DFT results

## MgZnAlNbO6 (R3, rhombohedral)
DFT (r2SCAN) results
calculated bandgap energy: 3.76 eV

## MgBeZrSiN4 (Pc)
hybrid DFT (HSE06) results
calculated bandgap energy: 4.16 eV

## AgMoPO4F2 (P-1, triclinic)
r²SCAN+U results
calculated bandgap energy: 0.00 eV

## CaMgTe2 (R-3m)
r²SCAN+rVV10 results
calculated bandgap energy: 2.16 eV

## KZnGaP2 (I-4m2, tetragonal)
hybrid DFT (HSE06) results
calculated bandgap energy: 0.84 eV

## MgV3O9 (C2/c, monoclinic)
hybrid DFT (HSE06) results
calculated bandgap energy: 1.12 eV

## Au2RuTe3 (P1, triclinic)
r²SCAN+rVV10 results
calculated bandgap energy: 0.00 eV

## Zn3Ta2O8 (C2/c, monoclinic)
hybrid DFT (HSE06) results
calculated bandgap energy: 5.46 eV
measured: band gap 4.5 eV (powder, UV-Vis diffuse reflectance)

## MgAlH5 (P2_1/c, monoclinic)
DFT (r2SCAN) results
calculated bandgap energy: 3.31 eV

## mercuric chromate (Cmcm, orthorhombic)
hybrid DFT (HSE06) results
calculated bandgap energy: 2.73 eV

## VSbF8 (P-1, triclinic)
r²SCAN+rVV10 results
calculated bandgap energy: 0.93 eV

## NaPb3PmO5 (P2_1/m, monoclinic)
DFT (r2SCAN) results
remark: 4f levels left out
calculated bandgap energy: 2.87 eV

## Cr2GeO5 (C2/c, monoclinic)
hybrid DFT (HSE06) results
calculated bandgap energy: 4.29 eV

## ZrC2O5 (P-1, triclinic)
r²SCAN+rVV10 results
calculated bandgap energy: 0.00 eV

## Al2V3S6 (P-31c, trigonal)
hybrid DFT (HSE06) results
calculated bandgap energy: 2.54 eV

## Zn4PF5 (I4/mcm)
r²SCAN+rVV10 results
calculated bandgap energy: 0.00 eV

## MgSn18S41 (P1)
hybrid DFT (HSE06) results
calculated bandgap energy: 1.97 eV

## MnScN2 (I4_1/amd, tetragonal)
hybrid DFT (HSE06) results
calculated bandgap energy: 2.02 eV

## In5BiSb3As (R3m, rhombohedral)
r²SCAN+rVV10 results
calculated bandgap energy: 0.00 eV

## CuCoCr3Te6 (P312, trigonal)
DFT (r2SCAN) results
calculated bandgap energy: 0.00 eV

## Fe6WO12 (R-3, rhombohedral)
DFT (r2SCAN) results
calculated bandgap energy: 1.35 eV

## LiNbO3-type lithium osmate
hybrid DFT (HSE06) results
calculated bandgap energy: 1.67 eV

## FeCN3H6S2 (C2/c)
HSE06+D3 results
calculated bandgap energy: 2.85 eV

## Mg2Os2O7 (I4_122, tetragonal)
hybrid DFT (HSE06) results
calculated bandgap energy: 1.80 eV

## Sr2Gd2O5 (R-3m)
DFT (r2SCAN) results
calculated bandgap energy: 4.07 eV

## Ni3ZrO5 (P-1)
r²SCAN+U results
calculated bandgap energy: 3.03 eV

## Cs2KMgInSn3 (P2_12_12_1, orthorhombic)
hybrid DFT (HSE06) results
calculated bandgap energy: 1.22 eV

## Y2Cr3S12 (P-1, triclinic)
hybrid DFT (HSE06) results
calculated bandgap energy: 0.85 eV

## Cu4SiO6 (C222)
r²SCAN+U results
calculated bandgap energy: 1.80 eV

## Ti3Fe2Rh3Sn3 (P3m1, trigonal)
DFT-PBEsol results
calculated bandgap energy: 0.00 eV

## Y2MgZrSe6 (P2/c, monoclinic), without spin polarization
r²SCAN+rVV10 results
calculated bandgap energy: 1.20 eV

## Sb2O3 (Pccn)
r²SCAN+U+rVV10 results
calculated bandgap energy: 2.30 eV
measured: band gap 3.32 eV (powder, UV-Vis diffuse reflectance)